First-principles data

When Rh1 W2 (Fd-3m) is calculated with DFT (PBEsol), the crystallographic density D<sub>x</sub> is 16.43 g/cm^3, the average nearest-neighbor distance ⟨d<sub>NN</sub>⟩ is 2.709 Å, the a is 7.246 Å and the average of the 6 shortest interatomic distances from the W site is 2.562 Å.
When GeSbTe3 (R-3) is calculated with rVV10, the crystallographic density D<sub>x</sub> is 5.690 g/cm^3, the average nearest-neighbor distance ⟨d<sub>NN</sub>⟩ is 2.722 Å, the a is 7.436 Å, the c lattice constant is 21.11 Å and the average distance from the Te site to its first coordination shell is 2.660 Å.
When Mg4 N6 P1 Ta1 (Cm) is calculated with r2SCAN meta-GGA, the crystallographic density D<sub>x</sub> is 4.514 g/cm^3, the average nearest-neighbor distance ⟨d<sub>NN</sub>⟩ is 1.852 Å, the a is 5.760 Å, the lattice constant b is 9.858 Å, the c lattice constant is 5.095 Å and the interaxial angle β in the conventional cell is 90.53 degrees.
When Al3 C1 N2 Zr6 (C2/m) is calculated with r2SCAN meta-GGA, the crystallographic density D<sub>x</sub> is 5.547 g/cm^3, the average nearest-neighbor distance ⟨d<sub>NN</sub>⟩ is 2.457 Å, the a is 5.648 Å, the lattice constant b is 9.782 Å, the c lattice constant is 7.484 Å and the interaxial angle β in the conventional cell is 104.6 degrees.
When C2 In1 Sc4 Si1 (P-6m2) is calculated with r2SCAN meta-GGA, the crystallographic density D<sub>x</sub> is 4.118 g/cm^3, the average nearest-neighbor distance ⟨d<sub>NN</sub>⟩ is 2.480 Å, the a is 3.324 Å, the c lattice constant is 14.61 Å and the average of the 12 shortest interatomic distances from the Si site is 3.123 Å.
We ran r2SCAN meta-GGA on Ca3MoO6 (R3) and found that its crystallographic density D<sub>x</sub> is 3.908 g/cm^3, its average nearest-neighbor distance ⟨d<sub>NN</sub>⟩ is 2.034 Å, its a is 5.653 Å, its c lattice constant is 14.38 Å and its average of the 6 shortest interatomic distances from the Ca site is 2.360 Å.
We ran HSE06 hybrid DFT on N5 P3 Pt4 (R3) and found that its crystallographic density D<sub>x</sub> is 11.41 g/cm^3, its average nearest-neighbor distance ⟨d<sub>NN</sub>⟩ is 1.778 Å, its a is 7.275 Å, its c lattice constant is 8.988 Å, its average N nearest-neighbor distance is 1.554 Å and its average P nearest-neighbor distance is 1.650 Å.
When Mg2 P3 Sb1 Si2 (C2) is calculated with r2SCAN meta-GGA, the crystallographic density D<sub>x</sub> is 2.903 g/cm^3, the average nearest-neighbor distance ⟨d<sub>NN</sub>⟩ is 2.363 Å, the a is 11.92 Å, the lattice constant b is 5.837 Å, the c lattice constant is 5.950 Å and the interaxial angle β in the conventional cell is 118.1 degrees.
As measured, In1 N1 (wurtzite, P63mc) has a density of 6810 kg/m³ (300 K). We ran r2SCAN meta-GGA on In1 N1 (R3m) and found that its crystallographic density D<sub>x</sub> is 6.854 g/cm^3, its average nearest-neighbor distance ⟨d<sub>NN</sub>⟩ is 2.163 Å, its a is 3.539 Å, its c lattice constant is 43.15 Å and its average of the 4 shortest interatomic distances from the In site is 2.164 Å.
When Al2 As2 In1 Sb1 (Pm) is calculated with HSE06 hybrid DFT, the crystallographic density D<sub>x</sub> is 4.589 g/cm^3, the average nearest-neighbor distance ⟨d<sub>NN</sub>⟩ is 2.541 Å, the a is 7.327 Å, the lattice constant b is 4.210 Å, the c lattice constant is 10.33 Å and the interaxial angle β in the conventional cell is 90.29 degrees.
We ran r2SCAN meta-GGA on Al1 Co2 Mn1 (Fm-3m) (+0.8% (001) biaxial strain) and found that its crystallographic density D<sub>x</sub> is 7.258 g/cm^3, its average nearest-neighbor distance ⟨d<sub>NN</sub>⟩ is 2.458 Å, its min. Al–1NN distance is 2.458 Å, its maximum distance from Al to its first-shell neighbors is 2.458 Å and its relative change in the (001) interplanar spacing is -0.818 %.
We ran DFT (PBEsol) on KGaGeBrCl5 (P1) and found that its crystallographic density D<sub>x</sub> is 2.827 g/cm^3, its average nearest-neighbor distance ⟨d<sub>NN</sub>⟩ is 2.489 Å, its a is 6.506 Å, its lattice constant b is 6.678 Å, its c lattice constant is 6.777 Å and its average of the 7 shortest interatomic distances from the K site is 3.281 Å.
We ran r2SCAN meta-GGA on TaWNiCu (Pmmm) and found that its crystallographic density D<sub>x</sub> is 14.59 g/cm^3, its average nearest-neighbor distance ⟨d<sub>NN</sub>⟩ is 2.679 Å, its a is 3.781 Å, its lattice constant b is 3.797 Å, its c lattice constant is 3.860 Å and its average of the 12 shortest interatomic distances from the W site is 2.696 Å.
When Se4 Te2 Ti1 W2 (P3m1) is calculated with r²SCAN+rVV10, the crystallographic density D<sub>x</sub> is 7.847 g/cm^3, the average nearest-neighbor distance ⟨d<sub>NN</sub>⟩ is 2.610 Å, the a is 3.398 Å, the c lattice constant is 20.88 Å and the average of the 6 shortest interatomic distances from the Ti site is 2.728 Å.
We ran HSE06 hybrid DFT on Pb6 S1 Se1 Te4 (C2/m) and found that its crystallographic density D<sub>x</sub> is 8.006 g/cm^3, its average nearest-neighbor distance ⟨d<sub>NN</sub>⟩ is 3.142 Å, its a is 23.39 Å, its lattice constant b is 4.500 Å, its c lattice constant is 7.795 Å and its interaxial angle β in the conventional cell is 109.5 degrees.
We ran r²SCAN+rVV10 on Ca1 I4 Sn1 (C2/m) and found that its crystallographic density D<sub>x</sub> is 4.548 g/cm^3, its average nearest-neighbor distance ⟨d<sub>NN</sub>⟩ is 3.140 Å, its a is 15.94 Å, its lattice constant b is 4.470 Å, its c lattice constant is 7.818 Å and its interaxial angle β in the conventional cell is 119.1 degrees.
When InGaAl2N4 (Pmm2) is calculated with r2SCAN meta-GGA, the crystallographic density D<sub>x</sub> is 5.181 g/cm^3, the average nearest-neighbor distance ⟨d<sub>NN</sub>⟩ is 1.936 Å, the a is 3.211 Å, the lattice constant b is 6.463 Å, the c lattice constant is 4.548 Å and the average of the 4 shortest interatomic distances from the In site is 2.131 Å.
We ran r2SCAN meta-GGA on Hf4 Ni1 Zn1 (Cmmm) and found that its crystallographic density D<sub>x</sub> is 12.46 g/cm^3, its average nearest-neighbor distance ⟨d<sub>NN</sub>⟩ is 2.833 Å, its a is 4.462 Å, its lattice constant b is 11.20 Å, its c lattice constant is 4.469 Å and its average of the 12 shortest interatomic distances from the Ni site is 2.942 Å.
When Cs1 Na1 O2 Pd1 (C2/m) is calculated with DFT (PBEsol), the crystallographic density D<sub>x</sub> is 5.186 g/cm^3, the average nearest-neighbor distance ⟨d<sub>NN</sub>⟩ is 2.270 Å, the a is 10.85 Å, the lattice constant b is 5.897 Å, the c lattice constant is 6.057 Å and the interaxial angle β in the conventional cell is 103.3 degrees.
When C4 Ru3 W1 (R3m) is calculated with r2SCAN meta-GGA, the crystallographic density D<sub>x</sub> is 9.415 g/cm^3, the average nearest-neighbor distance ⟨d<sub>NN</sub>⟩ is 1.970 Å, the a is 6.697 Å, the c lattice constant is 7.289 Å and the average of the 13 shortest interatomic distances from the C site is 2.807 Å.
When BeSiN2 (wurtzite, P63mc) is measured, the density is 3.24 g/cm³ (calculated from lattice parameters, X-ray). When chalcopyrite BeSiN<sub>2</sub> (I-42d) is calculated with HSE06 hybrid DFT, the crystallographic density D<sub>x</sub> is 3.269 g/cm^3, the average nearest-neighbor distance ⟨d<sub>NN</sub>⟩ is 1.745 Å, the a is 4.041 Å, the c lattice constant is 8.104 Å and the average of the 4 shortest interatomic distances from the Be site is 1.763 Å.
When Gd1 I6 In2 Rb1 (R3) is calculated with DFT (PBEsol), the crystallographic density D<sub>x</sub> is 4.486 g/cm^3, the average nearest-neighbor distance ⟨d<sub>NN</sub>⟩ is 3.152 Å, the a is 8.480 Å, the c lattice constant is 22.00 Å and the average of the 6 shortest interatomic distances from the Gd site is 3.039 Å.
Experimentally, TiNi2Sn (Fm-3m) has a density of 8.35 g/cm³ (AlCu2Mn type, powder, X-ray density) and a = 6.09 Å. When full-Heusler TiNi<sub>2</sub>Sn is calculated with r2SCAN meta-GGA, the crystallographic density D<sub>x</sub> is 8.448 g/cm^3, the average nearest-neighbor distance ⟨d<sub>NN</sub>⟩ is 2.627 Å, the a is 6.067 Å and the average of the 8 shortest interatomic distances from the Ti site is 2.627 Å.
We ran r2SCAN meta-GGA on Al1 Ga1 Sn1 Y1 (Pmmm) and found that its crystallographic density D<sub>x</sub> is 5.892 g/cm^3, its average nearest-neighbor distance ⟨d<sub>NN</sub>⟩ is 3.017 Å, its a is 4.258 Å, its lattice constant b is 4.276 Å, its c lattice constant is 4.710 Å and its average of the 12 shortest interatomic distances from the Al site is 3.124 Å.
We ran r2SCAN meta-GGA on Ge1 Si4 W5 (P4/mmm) and found that its crystallographic density D<sub>x</sub> is 12.90 g/cm^3, its average nearest-neighbor distance ⟨d<sub>NN</sub>⟩ is 2.636 Å, its a is 3.053 Å, its c lattice constant is 15.25 Å and its average distance from the W site to its first coordination shell is 2.743 Å.
As measured, Ag2ZnSnS4 (I-4) has a density of 4.822 g/cm³ (pirquitasite, X-ray density, natural mineral) and a = 5.786, c = 10.829 Å (pirquitasite, X-ray diffraction). When kesterite Ag<sub>2</sub>ZnSnS<sub>4</sub> is calculated with HSE06 hybrid DFT, the crystallographic density D<sub>x</sub> is 4.706 g/cm^3, the average nearest-neighbor distance ⟨d<sub>NN</sub>⟩ is 2.417 Å, the a is 5.838 Å, the c lattice constant is 10.94 Å and the avg. distance from Ag to its 4 NNs is 2.575 Å.
When ScGaN2 (C2/m) is calculated with DFT (PBEsol), the crystallographic density D<sub>x</sub> is 5.721 g/cm^3, the average nearest-neighbor distance ⟨d<sub>NN</sub>⟩ is 2.131 Å, the a is 10.21 Å, the lattice constant b is 3.084 Å, the c lattice constant is 5.328 Å and the interaxial angle β in the conventional cell is 98.87 degrees.
When Cs2PuBr5Cl (Cm) is calculated with DFT (PBEsol), the crystallographic density D<sub>x</sub> is 4.914 g/cm^3, the average nearest-neighbor distance ⟨d<sub>NN</sub>⟩ is 2.922 Å, the a is 13.19 Å, the lattice constant b is 7.671 Å, the c lattice constant is 6.312 Å and the interaxial angle β in the conventional cell is 90.02 degrees.
We ran r2SCAN meta-GGA on Au1 In1 Te2 (I-42d) and found that its crystallographic density D<sub>x</sub> is 7.055 g/cm^3, its average nearest-neighbor distance ⟨d<sub>NN</sub>⟩ is 2.766 Å, its a is 6.440 Å, its c lattice constant is 12.87 Å and its average of the 4 shortest interatomic distances from the Au site is 2.742 Å.
When Al2 Ga2 N1 P2 Sb1 (Pmm2) is calculated with r2SCAN meta-GGA, the crystallographic density D<sub>x</sub> is 4.246 g/cm^3, the average nearest-neighbor distance ⟨d<sub>NN</sub>⟩ is 2.210 Å, the a is 3.730 Å, the lattice constant b is 7.783 Å, the c lattice constant is 5.270 Å and the average of the 4 shortest interatomic distances from the N site is 2.035 Å.
When Cl1 La1 Pb1 S2 (P2<sub>1</sub>/m) is calculated with HSE06 hybrid DFT, the crystallographic density D<sub>x</sub> is 4.293 g/cm^3, the average nearest-neighbor distance ⟨d<sub>NN</sub>⟩ is 2.813 Å, the a is 7.348 Å, the lattice constant b is 4.358 Å, the c lattice constant is 11.20 Å and the interaxial angle β in the conventional cell is 106.0 degrees.
When O3 V1 Zn1 (Cmcm) is calculated with r2SCAN meta-GGA, the crystallographic density D<sub>x</sub> is 3.925 g/cm^3, the average nearest-neighbor distance ⟨d<sub>NN</sub>⟩ is 1.817 Å, the a is 5.263 Å, the lattice constant b is 10.14 Å, the c lattice constant is 5.211 Å and the average of the 5 shortest interatomic distances from the Zn site is 2.030 Å.